## LuBa$_{2}$Cu$_{3}$O$_{6}$ (space group P4/mmm), ε$_{biax}$ = -1% in the (110) plane
PET-OMat-S (machine-learned potential) results
volume: 14.8 Å³/atom
measured: unstrained LuBa2Cu3O6 (P4/mmm): volume 14.55 Å³/atom (diffraction)

## SiO$_{2}$ (space group P6$_{2}$22)
DFT-PBE results
remark: without LO-TO splitting
highest zone-center phonon: 1163 cm-1
measured: SiO2 (P42/mnm): highest zone-centre phonon 966.2 cm⁻¹ (Raman)

## C14 Laves phase TiFe$_{2}$, ε$_{biax}$ = -2.4% in the (0001) plane
PET-OMat-S (machine-learned potential) results
energy relative to the unstrained cell: 10.94 meV/atom
mean in-plane stress, positive in tension: -6.085 GPa

## Ta$_{4}$VN$_{5}$ (space group P$\bar{6}$m2), +1.6% (0001) biaxial strain, out-of-plane dimension fixed
WC results
density of states within about 0.2 eV of the Fermi level: 0.080 states/eV per atom

## Ti$_{3}$Si$_{3}$N$_{8}$ (space group P$\bar{6}$)
BLYP results
hole mass (harmonic mean over directions): 1.809 m_e

## CoNi$_{2}$Cu$_{3}$ (space group Pmmm), under uniaxial strain of -1% in the [010] direction
MACE-MPA-0 (machine-learned potential) results
energy relative to the unstrained cell: 0.394 meV/atom
uniaxial stress, positive in tension: -1.090 GPa

## Sr$_{2}$GaTaO$_{6}$ (space group I4/m)
DFT-PBE results
lowest optical phonon at the zone centre (negative if imaginary): -25.98 cm⁻¹
mean electronic relative permittivity: 4.523
long-wavelength refractive index (mean over directions): 2.127
birefringence (extraordinary less ordinary index): 0.013

## Co4B3 (space group C2/c), +1% uniaxial strain along [100], other dimensions held
DFT-PBEsol results
calculated band gap: 0.00 eV

## WMo2N3 (space group Cmc21), at 2.5 GPa
DFT-PBEsol results
volume: 9.8 Å³/atom

## In$_{4}$SbAs$_{3}$ (space group P3m1)
RPBE+D3 results
volume: 31.0 Å³/atom

## hcp Ni (space group P6$_{3}$/mmc)
MEAM (force field) results
volume: 10.9 Å³/atom
measured: Ni (Fm-3m): volume 10.94 Å³/atom (293 K, diffraction)

## PtV$_{2}$P$_{2}$Br$_{2}$ (space group C2/m)
WC results
remark: doubtful: it includes the strain energy of another functional's geometry
formation energy: -0.65 eV/atom

## MgCd$_{2}$ZnSe$_{4}$ (space group Pm)
DFT-PBEsol results
electron effective mass: 0.10 m_e

## InGaPSb (space group P3m1)
r2SCANh results
calculated band gap: 0.78 eV

## TiPtSe$_{4}$ (space group P$\bar{3}$m1)
LDA (VWN) results
density of states within about 0.2 eV of the Fermi level: 0.301 states/eV per atom

## Te (space group C2/m), at 4 GPa
DFT-PBEsol results
density of states within about 0.4 eV of the Fermi level: 0.540 states/eV per atom
enthalpy relative to the Pm-3m structure: -24.58 meV/atom

## Cu$_{2}$InScO$_{4}$ (space group P2/m)
DFT-PBEsol results
formation energy: -1.79 eV/atom

## gamma-TiAl, under uniaxial strain of +2% in the [100] direction
EAM (force field) results
remark: without LO-TO splitting
highest zone-center phonon: 408 cm-1

## Co$_{3}$NiSi$_{4}$ (space group R3), ε$_{biax}$ = -1% in the (11$\bar{2}$0) plane
GFN1-xTB (tight binding) results
energy relative to the unstrained cell: 1.645 meV/atom
mean in-plane stress, positive in tension: -2.296 GPa

## Ga4Te2SeS (space group P3m1)
PBEsol+D3(BJ) results
lowest optical phonon at the zone centre (negative if imaginary): 25.51 cm⁻¹

## zinc-blende InP (space group F-43m), +1% biaxial strain in the (001) plane
HSE06@PBE results
calculated band gap: 0.93 eV
measured: unstrained InP (sphalerite, F-43m): band gap 1.35 eV (at Γ)

## C54 TiSi2 (space group Fddd), +2.25% uniaxial strain along [010]
DFT-PBEsol results
lattice constant a: 4.753 Å
lattice constant b: 8.367 Å
lattice constant c: 8.492 Å
density: 4.092 g/cm³
mean distance to the nearest neighbour: 2.524 Å
shortest distance from Si to its first shell of neighbours: 2.518 Å
measured: TiSi2 (Fddd): a = 4.8, b = 8.27, c = 8.55 Å (quoted from Rosenkranz and Frommeyer, on the paper's own axes); unstrained TiSi2 (Fddd): density 4.043 g/cm³

## BAs, sheet
PET-OMAD-S (machine-learned potential) results
mean in-plane Young's modulus of the sheet: 111.7 N/m

## MoO3 (space group Cmcm), +1.2% uniaxial strain along [001]
rev-vdW-DF2 results
lattice constant a: 3.763 Å
lattice constant b: 14.26 Å
lattice constant c: 3.793 Å
density: 4.697 g/cm³
mean distance to the nearest neighbour: 1.805 Å
shortest distance from Mo to its first shell of neighbours: 1.679 Å
measured: unstrained MoO3 (molybdite, Pnma): density 4.71 g/cm³ (299 K, X-ray density)